Compound & Space group & Case & Theory & Remark & Result & measured \\
\hline
Pb$_{3}$SSe$_{2}$ & #164 & (11$\bar{2}$0) face, film thickness 4.3 Å & DFT (PBE) & - & surface energy σ 0.2 J/m2 & - \\
ordered Mg$_{0.6}$Zn$_{0.4}$O & #71 & (001) face, film thickness 7.5 Å & rigid-ion Morse (force field) & - & surface energy σ 2.0 J/m2 & - \\
CoAg3Al6 & P3m1 & Pb substituting for Al (next to 1 Co), 1 in 18 & optB88-vdW & doubtful: it includes the strain energy of another functional's geometry & ΔE$_{sub}$ 1.5 eV & - \\
byströmite (magnesium antimonate) & - & (100) face, film thickness 7.1 Å & DFT (PBE) & - & calculated E$_{g}$^dir 1.703 eV & bulk MgSb2O6 (P42/mnm): optical gap = 4.3 eV (powder, optical) \\
NiCdSb4 (001) surface & No. 14 & slab thickness = 13.3 Å & DFT (PBE) & - & calculated electronic band gap 0.0 eV & - \\
cubic aluminium phosphide & - & (110) face, film thickness 7.7 Å & SCAN & doubtful: it includes the strain energy of another functional's geometry & surface energy σ 1.1 J/m2 & - \\
Li2AgP & P63/mmc & Cd substituting for Li, 6.25% Cd & optB88-vdW & - & density of states within about 0.4 eV of the Fermi energy 0.100 states/eV per atom & - \\
ordered Sn$_{0.5}$Ge$_{0.5}$ & #216 & (110) face, d$_{slab}$ = 6.5 Å, hydrogen termination & DFT (PBEsol) & - & nucleus-to-nucleus film thickness excluding hydrogen atoms 4.240 Å; shortest distance between non-H atoms 2.621 Å & - \\
spinel MnIn$_{2}$O$_{4}$ & - & neutral indium-on-manganese antisite defect, 28-atom host supercell & HSE03 & doubtful: the moment doesn't fit the electron count, so bands are partly filled on this k-mesh & calculated largest gap near E$_{F}$ 1.122 eV; calculated gap between the highest occupied and lowest unoccupied levels 0.000 eV; total spin magnetic moment of the cell 5.5 μ_B; largest on-site spin moment 4.530 μ_B & - \\
Ga$_{2}$Al$_{2}$BP$_{5}$ & #8 & neutral vacancy on the gallium sublattice (site 1 of 2), 30-site supercell, all Δμ = 0 relative to the elemental phases & DFT (PBE) & - & formation energy E$_{f}$ 3.9 eV & - \\
Fe3PtNi2 & Cmmm & (100) surface, 5.5 Å film & EAM (force field) & - & surface energy σ 2.1 J/m2 & - \\
Zn$_{6}$SeS$_{2}$Te$_{3}$ & #157 & - & DFT (PBE) & - & directionally averaged hole effective mass (harmonic mean) 0.214 mₑ; polycrystalline shear modulus in the Voigt-Reuss-Hill approximation 24.73 GPa; modulus of elasticity (Hill average) 63.84 GPa; highest Γ-point phonon frequency of the simulation cell 282.0 cm^-1; E$_{mix}$ (ref. Zn$_{2}$SeTe and Zn$_{2}$STe, both P3m1) -1.203 meV/atom & - \\
Hf2CN & P-1 & B substituting for C, 1 in 8 & r2SCAN meta-GGA & - & length of lattice vector a 3.251 Å; lattice parameter b 5.627 Å; c lattice constant 5.628 Å; doped-site bond distance d$_{avg}$, averaged over the 6 nearest neighbours 2.306 Å; change in average atomic volume 0.704 % & - \\
AgP$_{2}$BiS$_{6}$ & - & silicon replacing phosphorus (site 1 of 2) in a sheet, 1 in every 6 substituted & DFT (PBEsol) & - & calculated largest gap near E$_{F}$ 1.636 eV; calculated gap between the highest occupied and lowest unoccupied levels 0.000 eV & - \\
zincblende gallium(III) antimonide & #216 & (110) face, film thickness 13.0 Å & rSCAN & - & ionisation energy 4.7 eV & ionisation energy = 4.76 eV (single crystal, (110) face, photoelectric threshold) \\
In$_{3}$Ga$_{2}$P$_{3}$As$_{2}$ & #160 & (11$\bar{2}$0) face, film thickness 8.2 Å & HSEsol & - & calculated electronic band gap 1.7 eV & - \\